Computed values

PBE gives B2 TaW an elastic constant C44 of 72.41 GPa, a Poisson's ratio (Hill average) of 0.357, a longitudinal speed of sound in a polycrystal of 4.434 km/s, a transverse speed of sound in a polycrystal of 2.088 km/s and an elastic Debye temperature of 271.9 K. PBEsol predicts that Ti3VO8 (P-4m2) (remark: doubtful: the average over energy may be far from the value at the Fermi level itself, and can even change the other way) has a density of states within about 0.4 eV of the Fermi level of 0.241 states/eV per atom and a spin polarisation near the Fermi level of 88.00 %. PBEsol predicts that Ru2Ir2Co (R3m) (+3% uniaxial strain along [0001]) has a mean transverse strain of -0.473 %. PBEsol gives Ta2TiSi6 (C222) a volume of 14.1 Å³ per atom. PBE predicts that InGaSTe (No. 6) has a formation energy of -0.39 eV per atom. As measured, unstrained GaP (F-43m) has a volume of 20.24 Å³/atom (diffraction). PBE+D4 predicts that hexagonal GaP (biaxial ε_∥ = -0.5%, (0001) plane) has a volume of 19.9 Å³ per atom. PBE gives Ag3Bi (No. 221) a volume of 21.0 Å³ per atom. HSE06@PBE gives a sheet of In2SeS (+2.4% uniaxial strain along a shortest lattice vector) a calculated band gap of 2.09 eV. LDA predicts that CsAlO2 (No. 227) has a Poisson's ratio (Hill average) of 0.302, a longitudinal speed of sound in a polycrystal of 5.879 km/s, a transverse speed of sound in a polycrystal of 3.132 km/s and an elastic Debye temperature of 411.9 K. In experiments on H2CdO2 (Cm), the volume is 9.85 Å³/atom (diffraction). LDA predicts that hexagonal H2CdO2 has a volume of 9.3 Å³ per atom. PBE+U predicts that Zn2VAs2O9 (I4cm) has a magnetic moment of 0.00 μB per atom. Measurements on CeB6 (Pm-3m) find a volume of 10.14 Å³/atom (298 K, diffraction). r2SCAN predicts that CeB6 (No. 221) has a volume of 10.0 Å³ per atom. PBEsol predicts that CoNiO2 (No. 166) (under uniaxial strain of -0.75% in the [0001] direction) has a mean transverse strain of 0.342 %. r²SCAN+rVV10 gives ScGeBi3Te7 (No. 156) an electron effective mass of 0.23 electron masses. PBE predicts that KTlI2 (No. 123) has a formation energy of -1.12 eV per atom. PBE predicts that In3Ti2AlO9 (No. 164) has a volume of 11.6 Å³ per atom.